Computed values

hexagonal BaSr3H6N2Se12 (P-6, #174) by DFT-r2SCAN (remark: doubtful: the cell and its end members may not have kept one structure) → mixing enthalpy with respect to P-62m Ba2H3NSe6 and P-62m Sr2H3NSe6 2.089 meV per atom
hexagonal BaCu (P63/mmc, #194), copper-site palladium (site 2 of 2), 6.25% Pd substitution by DFT-PBE (remark: doubtful: the average over energy may be far from the value at the Fermi level itself, and can even change the other way) → N(E) within ~0.4 eV of EF 0.782 states/eV per atom
rhombohedral MgZnO2(11-20) (R3m, #160), thickness t = 4.9 Å by PBE0@PBE → ionization potential (IP) 7.33 eV
Zr3SnO8 (I-42m) by MACE-MPA-0 (machine-learned potential) → volume 11.8 Å³ per atom
orthorhombic CoCu3 (Cmcm, #63), copper-site gold (next to 2 Co and 10 Cu), 16.7% Au substitution by DFT-PBEsol → N(E) within ~0.4 eV of EF 0.724 states/eV per atom, DOS spin polarization near EF -57.64 %, total magnetic moment per cell 3.285 Bohr magnetons, maximum local spin moment 1.665 Bohr magnetons
Ta4InTe4Se4 (F-43m), (001) surface, 11.2 Å film by DFT-PBEsol → N(E) within ~0.2 eV of EF 0.385 states/eV per atom
cinnabar (mercuric sulfide) (P3221, #154), sulfur-site antimony, 1-in-12 replacement by SCAN (remark: doubtful: it includes the strain energy of another functional's geometry) → substitution energy E_sub 1.28 eV
trigonal SiGe (P-3m1, #164) by DFT-PBEsol → lattice parameter along the a axis 3.924 Å, lattice parameter c 12.85 Å
hcp Pb (P63/mmc) by WC → volume 30.6 Å³ per atom [observed: volume = 29.31 Å³/atom (diffraction)]
rhombohedral Fe3Co2(0001) (R-3m, #166), thickness t = 4.1 Å by DFT-PBE → surface energy per unit area 2.55 J/m²
InAlAsSb (P3m1) by DFT-PBEsol → lattice parameter along the a axis 4.312 Å, lattice parameter c 7.075 Å, density 4.933 g/cm3, average nearest-neighbor distance 2.558 Å, shortest interatomic contact 2.470 Å
hexagonal silicon carbide (SiC) (P63/mmc, #194), (10-10) surface, thickness t = 12.4 Å by r2SCAN+rVV10 → computed energy gap 0.00 eV [observed: bulk SiC (8H, P63mc): band gap = 2.86 eV (indirect, exciton gap)]
WMoGe2Si2 (C2/m), (100) surface, 16.2 Å film by DFT-PBE → average nearest-neighbor distance 2.626 Å, distance between the top and bottom atomic planes of the slab 15.04 Å, shortest interatomic contact 2.529 Å
orthorhombic BaSr (Cmmm, #65) by DFT-PBEsol → volume 54.4 Å³ per atom
trigonal tantalum mononitride (TaN) (P-3m1, #164), neutral missing tantalum atom, supercell of 36 atoms by DFT-PBEsol → average outward displacement of the defect's nearest neighbors 0.050 Å, displacement d_max of the most displaced host atom 0.135 Å
LiF (Fm-3m), Pd substituting for Li, 1 in 27 by DFT-r2SCAN → computed widest gap in the density of states around EF 3.160 eV, computed highest occupied to lowest unoccupied eigenvalue gap 0.000 eV [observed: undoped LiF (Fm-3m): band gap = 13.6 eV (direct)]
Pb3S2Se (I4/mmm), P substituting for S, 1 in 10 by r2SCAN+rVV10+SOC (remark: doubtful: it includes the strain energy of another functional's geometry) → substitution energy E_sub 1.95 eV
orthorhombic WMoCSi (Pmm2, #25), carbon-site nitrogen, +0.5% biaxial strain in the (100) plane (indexed on the ordered cell), 12.5% N doping by DFT-PBE → N(E) within ~0.4 eV of EF 0.460 states/eV per atom
tetragonal RuCoAl2 (P4/mmm, #123), neutral missing ruthenium atom, supercell of 32 atoms by DFT-PBEsol → N(E) within ~0.4 eV of EF 0.557 states/eV per atom
monoclinic SnSiGe2 (Pm, #6), germanium-site antimony (site 2 of 6), 1-in-12 replacement by DFT-PBE (remark: doubtful) → N(E) within ~0.4 eV of EF 0.156 states/eV per atom
rutile germanium oxide(100), thickness t = 17.7 Å by PBE+D3(BJ) (remark: doubtful: it includes the strain energy of another functional's geometry) → surface energy per unit area 1.14 J/m²
AsP, film, in (11-20) orientation,, ~9 Å thick, outermost As replaced by Sb by DFT-PBE (remark: doubtful: the cells may differ in a second way, such as a distortion that only some of them made, so their differences needn't come from the stated change) → N(E) within ~0.2 eV of EF 0.140 states/eV per atom
monoclinic TiSnS4 (C2/m, #12) by PBE+D3(BJ) → N(E) within ~0.2 eV of EF 0.165 states/eV per atom
tetragonal GeSiO4 (P-421m, #113), neutral missing silicon atom, supercell of 24 atoms by DFT-PBEsol (remark: doubtful: the moment doesn't fit the electron count, so bands are partly filled on this k-mesh) → total magnetic moment per cell 3.655 Bohr magnetons, maximum local spin moment 0.361 Bohr magnetons
orthorhombic TaWMo(100) (Fmm2, #42), thickness t = 6.4 Å by DFT-r2SCAN (remark: doubtful: it includes the strain energy of another functional's geometry) → surface energy per unit area 3.80 J/m²
alpha-gallium germanium telluride, ultrathin sheet, 1 monolayer by PBE+D3(BJ) → ionization potential (IP) 5.01 eV
zinc blende hafnium monocarbide(110), thickness t = 8.8 Å by DFT-PBEsol (remark: doubtful) → work function Φ 3.10 eV [observed: HfC (Fm-3m): work function = 4 eV]
Bi3SbAs2Se3Te6, ultrathin sheet by rVV10 (remark: doubtful: it includes the strain energy of another functional's geometry) → ΔHf -0.05 eV atom⁻¹
trigonal TlGaPAs (P3m1, #156) by DFT-PBE (remark: doubtful) → N(E) within ~0.2 eV of EF 0.038 states/eV per atom
trigonal AlVC2 (P3m1, #156) by MACE-MPA-0 (machine-learned potential) → second-order elastic constant C44 62.29 GPa
monoclinic SnCSi6 (Pm, #6) by DFT-r2SCAN (remark: doubtful: the cell and its end members may not have kept one structure) → mixing enthalpy with respect to P21/m SnSi3 and P21/m CSi3 -256.8 meV per atom
rhombohedral NaLiTaNbO6 (R3, #146) by DFT-PBE → electron effective mass m* 1.20 m_e